LiMnPO4 [Pnma] by HSEsol (remark: not the ground state) → calculated band gap 4.62 eV
Cd4Se3S [Pm-3m], (001) in-plane biaxial strain of +1% by GGA-PBEsol (remark: doubtful) → density of states within about 0.2 eV of the Fermi level 0.157 states/eV per atom
Ge2BiSbTe5 [Cm] by PET-OMat-S (machine-learned potential) → volume 33.2 Å³ per atom
In2Ga3AlN6 [P3m1] by GGA-PBEsol → volume 12.5 Å³ per atom
cubic BP, (001) in-plane biaxial strain of +1.5% by B3LYP → calculated smallest direct gap 4.652 eV; vs expt.: BP (F-43m): smallest direct gap 4.25 eV (film, photo- and electroreflectance)
Co6TaGeSi [P-6], ferromagnetically ordered by revTPSS → magnetic moment 0.41 μB per atom
HfSnS2Se2 [P3m1] by GW (G₀W₀@LDA) → calculated band gap 1.09 eV
AgNbO3 [R3c] by SevenNet-l3i5 (machine-learned potential) → formation energy -1.76 eV per atom
Sn2Ge2SeS2Te [Pm] by rev-vdW-DF2 → lattice constant a 4.652 Å, lattice constant b 3.989 Å, lattice constant c 11.16 Å, density 5.238 g/cm³, mean distance to the nearest neighbour 2.593 Å, β of the conventional cell 90.08 °
Al2Ni [Fm-3m] by MACE-MPA-0 (machine-learned potential) → shear modulus (Hill average) 51.58 GPa, Young's modulus (Hill average) 133.5 GPa, elastic constant C11 171.6 GPa, elastic constant C12 76.06 GPa, elastic constant C44 54.30 GPa, Poisson's ratio (Hill average) 0.294
Ca2ZrTiO6 [I4/m] by GGA-PBEsol (remark: doubtful) → electron effective mass 0.99 electron masses
In3Ga2Sb5 [R3m], -1% biaxial strain in the (0001) plane by GGA-PBEsol → volume 31.8 Å³ per atom